crystal & space group & case & theory & V/N [Å³/atom] & measured \\
\hline
In6GaAlN8 & Pm & - & PET-OMAD-S (machine-learned potential) & 14.4 & - \\
SrBi2TiO6 & R32 & - & DFT-r2SCAN & 16.4 & - \\
Ca3Fe2O6 & I4/mmm & - & DFT (LDA) & 11.0 & - \\
Zn$_{2}$MgO$_{3}$ & C2/m & [100] axis strained uniaxially by +1.6% & PET-OMat-S (machine-learned potential) & 10.1 & - \\
Cu3Au-type SnPt$_{3}$ & - & under an applied pressure of 5 GPa & DFT-r2SCAN & 16.0 & SnPt3 (Pm-3m) at ambient pressure: volume = 16.00 Å³/atom (diffraction) \\
ordered Si$_{0.25}$Ge$_{0.75}$ & P3m1 & - & DFT (LDA) & 21.4 & - \\
ZnRe & Pm$\bar{3}$m & - & DFT-r2SCAN & 13.8 & - \\
ordered In$_{0.5}$Al$_{0.5}$N & R3m & - & PET-MAD-S 1.6 (machine-learned potential) & 12.9 & - \\